Task: estimate the DFT-r2SCAN result for MgCoIr [Cmcm].
Answer: ρ 10.49 g/cm³, crystal binding energy relative to isolated atoms 4.74 eV atom⁻¹ and electronic DOS g(E<sub>F</sub>) 0.596 per eV per atom

Q: What does DFT-r2SCAN give for MgCdPtO<sub>4</sub> [Cc]?
A: The mean atomic volume is 12.2 Å^3/atom.

Task: estimate the DFT-r2SCAN result for Cu<sub>2</sub>Mo<sub>4</sub>O<sub>13</sub> [P-1].
Answer: ρ 4.32 g/cm³, formation energy ΔE<sub>cp</sub> relative to the most competing phases 37 meV per atom and crystal binding energy relative to isolated atoms 5.34 eV atom⁻¹

Task: estimate the r2SCAN+U result for NbV<sub>2</sub>O<sub>6</sub> [Pc].
Answer: overpotential for water oxidation to O₂ 1.34 V, ΔG(OH* → O*) 0.61 eV, OH adsorption free energy 0.44 eV and absolute difference between 1.6 eV and the free energy change of the OH-to-O step 0.99 eV

Q: What does DFT-r2SCAN give for Mg<sub>21</sub>Ti<sub>6</sub>O<sub>26</sub> [Fm-3m]?
A: The ρ is 3.98 g/cm³, the formation energy ΔE<sub>cp</sub> relative to the most competing phases is 49 meV per atom and the crystal binding energy relative to isolated atoms is 5.44 eV atom⁻¹.

Q: What does DFT-r2SCAN give for ordered Hf<sub>1.5</sub>Zr<sub>1.5</sub>Mo<sub>2</sub>N<sub>3</sub>S<sub>4</sub>Br<sub>2</sub>F [P1]?
A: The net magnetic moment μ is 0.00 μB per atom.

Task: estimate the DFT-r2SCAN result for NaLiBe<sub>3</sub>O<sub>4</sub> [I4<sub>1</sub>/a].
Answer: mean atomic volume 7.9 Å^3/atom

Task: estimate the QSGW result for CuGaGeTe<sub>4</sub> [I-4].
Answer: calculated E<sub>gap</sub> 1.08 eV

Task: estimate the DFT-r2SCAN result for PdTi8Ge4Te8 [R-3m].
Answer: incompressibility 61 GPa

Q: What does derived from a search for surface states (r2SCAN) give for InAlP2 [Cm] (remark: may differ on a face or cut of like energy)?
A: The surface-to-bulk band gap ratio (semilocal DFT) is 93 %.

Q: What does DFT-r2SCAN give for the (301) face of FeIrAl<sub>2</sub> [I4/mmm]?
A: The work function Φ is 4.56 eV.

Q: What does DFT-r2SCAN give for Eu<sub>2</sub>Pd<sub>3</sub>Ag<sub>14</sub> [R-3m] (remark: the magnetic order is undecided)?
A: The maximum local magnetic moment is 6.87 μ_B, the saturation magnetisation μ_0M_s is 0.45 T, the unsigned degree of spin polarisation at E<sub>F</sub> is 18 % and the energy gain of the FM state over the most stable alternative spin configuration is 0.0 meV per magnetic atom.

Task: estimate the the study of a defect (r2SCAN+rVV10, against HSE06's band edges, with one trapped carrier's self-interaction removed) result for a Cu atom occupying a Zn lattice site (Cu<sub>Zn</sub>) in ZnInAsSe [R3m].
Answer: formation energy of the defect with the Fermi level at mid-gap, under growth conditions that favour it 0.20 eV

Task: estimate the DFT-r2SCAN result for Th2Ir2Pt4Ga [C2].
Answer: ΔH<sub>f</sub> -0.95 eV atom⁻¹

Q: What does DFT-r2SCAN give for HfTi<sub>2</sub>SnC<sub>2</sub>Sb [P2<sub>1</sub>/m]?
A: The calculated E<sub>gap</sub> is 0.00 eV.

Task: estimate the r2SCAN+U result for GeV2O6 [C2/m].
Answer: ρ 4.93 g/cm³

Task: estimate the DFT-r2SCAN result for Ti<sub>2</sub>TaPbC<sub>2</sub> [P6<sub>3</sub>/mmc].
Answer: shear modulus 97 GPa and E 243 GPa

Task: estimate the RPA, on RPBE's structures result for the (100) surface of WN [Pm-3m] (sites: 1).
Answer: E<sub>ads</sub>(H) from the RPA -0.30 eV

Q: What does r2SCANh give for Ag<sub>7</sub>CuP<sub>8</sub>N<sub>16</sub> [P-4]?
A: The net magnetic moment μ is 0.00 μB per atom.

Q: What does DFT-r2SCAN give for MgZnTiO<sub>4</sub> [P4<sub>1</sub>22]?
A: The ΔH<sub>f</sub> is -2.79 eV atom⁻¹.

Q: What does DFT-r2SCAN give for the (201) surface of Be2InSi2N5 [C2]?
A: The surface energy γ is 2.24 J m⁻².

Task: estimate the DFT-HSE06 result for LiGaO<sub>2</sub> [P-3m1].
Answer: calculated E<sub>gap</sub> 3.00 eV
Measurements on LiGaO2 (Pna21) find a band gap of 5.6 eV (powder, optical band gap).

Task: estimate the HSEsol result for PbAu<sub>8</sub>In<sub>7</sub>Se<sub>16</sub> [P1].
Answer: ΔH<sub>f</sub> -0.39 eV atom⁻¹

Q: What does the study of doping limits (r2SCAN+rVV10, against HSE06's band edges) give for ordered Cu<sub>2</sub>Sn<sub>0.5</sub>Si<sub>0.5</sub>Te<sub>3</sub> [P1]?
A: The p-type doping limit relative to the valence band maximum is -0.61 eV and the E<sub>CBM</sub> − E<sub>pin</sub> for n-type doping is 0.17 eV.